Computed values

| compound | space group | case | theory | result | measured |
|---|---|---|---|---|---|
| tetragonal TaCoNiB2 | #119 | - | DFT (r2SCAN) | bulk modulus 309 GPa | - |
| cubic PaSi3 | #221 | - | DFT (PBEsol) | density 7.75 g/cm³; energy above competing phases -73 meV/atom; states at Fermi level 0.62 per eV per atom | - |
| cubic MgAuZn2 (331) surface | #216 | - | DFT (r2SCAN) | surface energy 0.78 J/m² | - |
| hexagonal NaTaTe2 (10-12) surface | #194 | - | DFT (r2SCAN) | surface energy 0.39 J/m² | - |
| Zr2CuGa3 | Cm | - | phonons alone in r2SCAN, at 300 K | mean free path of electrons at 300 K in r2SCAN, with any correction for spin-orbit coupling 7.1 nm; phonon-limited resistivity at 300 K in r2SCAN, with any correction for spin-orbit coupling 30.56 μΩ cm | - |
| rhombohedral LuCuZn2Te3Se | #160 | - | r2SCAN+rVV10 | density 6.56 g/cm³; energy above competing phases 41 meV/atom; cohesive energy 3.62 eV/atom | - |
| monoclinic scandium niobate (ScNbO4) | #4 | (001) surface plane | DFT (r2SCAN) | surface energy 1.22 J/m² | - |
| TlMnAuO5 | Pbam | - | r2SCAN+U | density 9.14 g/cm³; energy above competing phases 84 meV/atom | - |
| trigonal CaSi2Se2 | #164 | - | hybrid DFT (HSE06) | calculated least direct gap 1.13 eV; calculated band gap with spin-orbit coupling 1.02 eV | - |
| rhombohedral WRe8C | #160 | - | time-dependent r2SCAN | main peak of electron energy loss by TDDFT 28.3 eV | - |
| orthorhombic RhSn (101) surface | #62 | - | DFT (r2SCAN) | surface energy 1.44 J/m² | - |
| orthorhombic Ba7Ru2O12 | #18 | temperature: 300 | Boltzmann equation in PET-MAD, on a structure that the potential relaxed and DFT didn't | mean lattice thermal conductivity at 300 K by the Boltzmann equation in a learned potential 0.68 W/(m K); lattice thermal conductivity in its best direction at 300 K by the Boltzmann equation in a learned potential 0.76 W/(m K); lattice thermal conductivity in its worst direction at 300 K by the Boltzmann equation in a learned potential 0.58 W/(m K); ratio of the best direction's lattice thermal conductivity to the worst's at 300 K by the Boltzmann equation in a learned potential 1.30; mean lattice thermal conductivity with one isotope of each element at 300 K by the Boltzmann equation in a learned potential 0.68 W/(m K); mean width of the phonons, as a share of their frequency, at 300 K by the Boltzmann equation in a learned potential 4.48 % | - |
| cubic double perovskite strontium aluminum niobate | - | gap: G0W0, wavelength: 193, period: 100, width: 30, height: 150 | Meep, on r2SCAN with the gap of G₀W₀@r2SCAN | wire-grid extinction ratio at 193 nm 37.2 dB; wire-grid transmittance at 193 nm 13 % | - |
| triclinic Li3Ni7TiO11 | #1 | - | DFT (r2SCAN) | net moment 0.00 μB per atom | - |
| monoclinic Th3V4O16 | #4 | - | DFT (r2SCAN) | energy of formation -3.18 eV per atom | - |
| magnesium scandium sulfide thiospinel | - | - | hybrid DFT (HSE06) | calculated band gap 2.63 eV | band gap 3.0 eV (powder, 300 K, optical) |